C6N4 [P-43m] / r2SCAN+D4 (remark: doubtful: it includes the strain energy of another functional's geometry) / energy relative to the P21/c structure -298.5 meV/atom
tetragonal iodine [I4/mmm] / LDA / volume 35.5 Å³ per atom [measured: I (Cmce): volume 41.15 Å³/atom (100 K, diffraction)]